First-principles data

compound  symmetry  case  theory  remark  net magnetic moment μ [μB per atom]  experimental value
Fe6InGe  P4/mmm  +1.5% shear strain between [110] and [001]  r2SCAN meta-GGA  -  1.9  -
Nb3TiSSe7  #6  -  HSE12s  -  0.2  -
Ru2GdSi2  #139  -  HISS  -  1.4  saturation moment per atom = 1.4 μB (ThCr2Si2-type tetragonal, forced ferromagnetic, single crystal, 5 K, magnetization)
HgCr2N  #59  -  r2SCAN meta-GGA  -  1.2  -
Co3Si2  #166  -  DFT (PBEsol)  -  0.1  -
Fe5Mn2Ti  #139  -  r2SCAN meta-GGA  doubtful  2.4  -
uranium(V,VI) oxide (U3O8)  #162  -  rVV10+U  -  0.2  -
BiIn2IrO8  #65  -  TPSS  -  0.0  -
SnAlMn  #129  90° spin spiral  DFT (PBEsol)  -  0.0  -
Fe6HfGe4Si2  #191  -  r2SCAN meta-GGA  -  0.0  -
Ir3Fe  #221  +1.5% isotropic strain within the (111) plane  r2SCAN meta-GGA  -  0.0  -
cesium hexafluororhenate(IV) (Cs2ReF6)  #164  -1.5% isotropic strain within the (0001) plane  HSE06 hybrid DFT  -  0.3  -
Ir3Cr  #221  uniaxial strain ∥ [111]: +1.5%  HSE06 hybrid DFT  doubtful  0.4  -
CdPdMnTi  #47  -  DFT-LDA  doubtful  0.3  -
Pd7Co  #225  -  PBEsol+SOC  doubtful  0.5  -
Ru3TiBa4O12  #166  P = 7.5 GPa  MS1  -  0.2  -